Computed values

| Formula | Space group | Case | Method | Average volume per atom [Å³ per atom] | experiment |
|---|---|---|---|---|---|
| Ca₆S₅Se | C2/m, monoclinic | under 8 GPa | DFT-PBEsol | 20 | - |
| YAu₂Tl | Fm3̄m, cubic | - | DFT (LDA) | 20 | - |
| TaIr | P4/mmm | - | SevenNet-l3i5 (machine-learned potential) | 16 | TaIr (Pmma): volume 15.47 Å³/atom (diffraction) |
| Be3Cd2STe4 | Cm | - | MACE-MPA-0 (machine-learned potential) | 26 | - |
| wurtzite GaN | P6₃mc, hexagonal | uniaxial strain ε = +1.2% along [112̄0] | DFT-r2SCAN | 12 | unstrained GaN (P63mc): volume 11.52 Å³/atom (diffraction) |
| Mg₂ScSn | P4/mmm, tetragonal | under biaxial strain of -1.2% in the (001) plane | SG4 | 21 | - |
| HgHfO₃ | R3̄c, rhombohedral | - | DFT-PBEsol | 13 | - |
| Ta₃Cr | Immm, orthorhombic | - | MACE-MPA-0 (machine-learned potential) | 16 | - |
| rhombohedral BiAlO₃ | - | under biaxial strain of +1.6% in the (112̄0) plane | DFT-PBEsol | 11 | - |
| Pt₂Cu | I4/mmm, tetragonal | - | DFT-HSE06 | 14 | - |
| B₃NP₂ | Imm2, orthorhombic | uniaxial strain ε = +3% along [010] | DFT-PBEsol | 10 | - |
| AgAl₅ | P3̄m1, trigonal | - | OFR2 | 16 | - |
| Y₃LiAl₃Ge₂ | P6̄2m, hexagonal | - | PET-MAD-S 1.6 (machine-learned potential) | 20 | - |
| Ba3CuN2O | P4/mmm | - | DFT (LDA) | 20 | - |
| Cu₂GeSTe₂ | Imm2, orthorhombic | uniaxial strain ε = -1.5% along [001] | DFT-HSE06 | 24 | - |
| Na₂ScAsS₄ | P2/m, monoclinic | - | r²SCAN+D3(BJ)-ATM | 20 | - |
| FeCu₂Pt | P4/mmm, tetragonal | - | DFT-PBEsol | 12 | - |
| ScTiCu | P4/nmm, tetragonal | - | DFT (LDA) | 16 | - |
| Ru2CO | I41/amd | - | DFT-r2SCAN | 11 | - |
| OsRuFe₂P₈ | C2/m, monoclinic | - | SevenNet-0+D3(BJ) (machine-learned potential) | 13 | - |
| Ta₃TiW₄ | P4/mmm, tetragonal | - | DFT (LDA) | 16 | - |
| V3Mo5 | P4/mmm | -1.5% biaxial strain in the (001) plane | SG4 | 14 | - |
| L12 Ni3Pd | Pm-3m | - | DFT-r2SCAN | 12 | - |
| TiAlSi | Cmcm, orthorhombic | - | DFT (LDA) | 14 | - |